Sn3Ge2 (#8), shear strain of +2.4% between the [100] and [010] directions by TM -> density of states within about 0.2 eV of the Fermi level 0.433 states/eV per atom
AuAl (#11), +1% uniaxial strain parallel to [001] by mBEEF -> density of states within about 0.2 eV of the Fermi level 0.228 states/eV per atom
LaFeO3 (#74), (001) biaxial strain, ε = -0.8% by DFT (PBEsol) -> density of states within about 0.2 eV of the Fermi level 0.541 states/eV per atom, spin polarisation near the Fermi level -64.72 %, largest spin moment on one atom 2.410 μB [experimental value: unstrained LaFeO3 (orthorhombic perovskite, Pnma): ordered moment 4.6 μB (for Fe)]
Ti2Co4Al3 (#164) by DFT (LDA) -> density of states within about 0.2 eV of the Fermi level 0.803 states/eV per atom, largest spin moment on one atom 0.000 μB
Sr2Zn3Ga4Si (P-4m2), -0.8% biaxial strain in the (001) plane by DFT (PBEsol) (remark: doubtful) -> density of states within about 0.2 eV of the Fermi level 0.323 states/eV per atom, energy relative to the unstrained cell 0.949 meV/atom
Fe2IrRh3Pt3 (Cm) by DFT (r2SCAN) (remark: not the ground state) -> density of states within about 0.2 eV of the Fermi level 1.032 states/eV per atom, spin polarisation near the Fermi level 0.36 %, largest spin moment on one atom 3.304 μB
V2GaC (#194), +1% uniaxial strain parallel to [1-100] by DFT (LDA) -> density of states within about 0.2 eV of the Fermi level 0.575 states/eV per atom
Al2HfVN4 (#160) by DFT (PBEsol) -> density of states within about 0.2 eV of the Fermi level 0.223 states/eV per atom
NiCu2Al4 (#65), in the IrCu2Al4 lattice by AM05 -> density of states within about 0.2 eV of the Fermi level 0.204 states/eV per atom
CdSnBi2 (#225) by DFT (LDA) -> density of states within about 0.2 eV of the Fermi level 0.575 states/eV per atom, mean Fermi velocity 8.650 10⁵ m/s
SrNiGe3 (I4mm) by r2SCAN-L -> density of states within about 0.2 eV of the Fermi level 0.362 states/eV per atom
TiAg2Al4 (#166) by WC -> density of states within about 0.2 eV of the Fermi level 0.401 states/eV per atom
MnCo2Ge (Fm-3m), -1.5% biaxial strain in the (001) plane by DFT (PBEsol) -> density of states within about 0.2 eV of the Fermi level 0.319 states/eV per atom, mean Fermi velocity 5.023 10⁵ m/s, spin polarisation near the Fermi level 93.32 %, largest spin moment on one atom 2.980 μB, magnetocrystalline anisotropy (positive for an easy axis) 0.014 meV/atom, magnetocrystalline anisotropy per volume (positive for an easy axis) 0.203 MJ/m³ [experimental value: unstrained MnCo2Ge (Fm-3m): ordered moment 3.25 μB (for Mn, XMCD)]
NaTiS2 (P-3m1) by WC -> density of states within about 0.2 eV of the Fermi level 0.638 states/eV per atom, mean Fermi velocity 2.996 10⁵ m/s
InHfTi2N4 (#10) by DFT (r2SCAN) -> density of states within about 0.2 eV of the Fermi level 0.467 states/eV per atom
rock-salt USb by DFT (PBEsol) -> density of states within about 0.2 eV of the Fermi level 3.700 states/eV per atom, mean Fermi velocity 0.896 10⁵ m/s, spin polarisation near the Fermi level 86.12 %, elastic constant C11 205.9 GPa, elastic constant C12 16.19 GPa, elastic constant C44 -8.29 GPa